compound; space group; case; theory; remark; result; expt.
KLiH2S2; P-4m2; -; PBEsol; -; "lattice parameter a 5.528 angstrom; lattice parameter c 3.807 angstrom; density 1.601 g/cc; mean NN distance 1.885 angstrom; min. K–1NN distance 2.941 angstrom; distance from K to its farthest first-shell neighbor 3.120 angstrom"; -
Zr3O; R-3c, no. 167; -; PBE; -; formation energy -1.39 eV atom⁻¹; -
Cu2FeGeSe4; I-42m; on the lattice of Cu2FeSnSe4; r2SCAN+rVV10; -; maximum local spin moment 3.353 μB; -
CsCl-type MgAu; -; -; AM05; -; cell volume per atom 17.3 Å³ per atom; volume 17.48 Å³/atom (diffraction)
Ga4TeSe2S; P3m1, no. 156; -3.6% biaxial strain in the (0001) plane, other dimensions held; PBE+D3(BJ); -; "E_strain 24.89 meV/atom; ⟨σ_∥⟩ (tension positive) -4.811 GPa"; -
Co3Mn2S2; R-3m; -; WC; -; "electronic density of states near the Fermi level (within about 0.2 eV) 0.788 states/eV per atom; spin polarisation in the vicinity of the Fermi level 61.42 %; maximum local spin moment 3.499 μB"; -
Cd3SSe2; P-3m1, no. 164; -; LDA; -; formation energy -0.49 eV atom⁻¹; -
Ag3Cu2NiSn2; Amm2, no. 38; -; PBE; -; electronic density of states near the Fermi level (within about 0.2 eV) 0.411 states/eV per atom; -
Pb4ZnSnTe6; P-3m1, no. 164; -; PBE0; -; calculated band gap 1.12 eV; -
gamma-Si3N4; -; -; HSE06@PBE; -; calculated band gap 4.67 eV; band gap 4.85 eV (powder, soft X-ray emission and absorption)
CuSn3; P63/mmc, no. 194; -; r2SCAN; doubtful: it includes the strain energy of another functional's geometry; formation energy 0.29 eV atom⁻¹; -
TiVMoN3; P3m1; at 1.5 GPa; PBE; -; electronic density of states near the Fermi level (within about 0.2 eV) 0.531 states/eV per atom; -
rutile TiO2; P42/mnm, no. 136; -0.8% uniaxial strain along [001]; PBE+U; -; cell volume per atom 10.9 Å³ per atom; unstrained TiO2 (P42/mnm): volume 10.39 Å³/atom (diffraction)
Ga2AsBi; P3m1, no. 156; +2% uniaxial strain along [1-100]; SevenNet-0 (machine-learned potential); -; "E_strain 1.283 meV/atom; tension-positive uniaxial stress 0.741 GPa"; -
Au2Ga2SSe3; P3m1; -; PBE+D3(BJ); -; cell volume per atom 25.2 Å³ per atom; -
ordered Ge0.375Si0.625; Pmm2, no. 25; -; B3LYP; -; calculated band gap 1.58 eV; -